Simulation summary

Formula; Symmetry; Case; observed; Theory; Net magnetic moment [μB per atom]
Al2MnNi; P4/mmm; -; Ni0.5Mn0.5Al (alloy, Pm-3m): saturation moment per atom = 0.385 μB (4 K, vibrating sample magnetometry); r2SCAN meta-GGA; 0.65
NiBr2; -; sheet, two layers, turned 180°, Br over Br; -; GGA-PBE; 0.67
V3Mn3SnPb; #187; (1+1) SL; -; PW91; 0.34
Fe2Co4MnNi; #123; (1+1) SL; -; r2SCAN meta-GGA; 2.11
AlVSe2S2; #6; (1+1) SL; -; DFT-LDA; 0.00
Fe4CoCuNi2; #123; (1+1) SL; -; GGA-PBE; 1.65
RuCoNi; #156; -; -; r2SCAN meta-GGA; 0.97
CoPtCu; Imm2; -; -; LDA (VWN); 0.70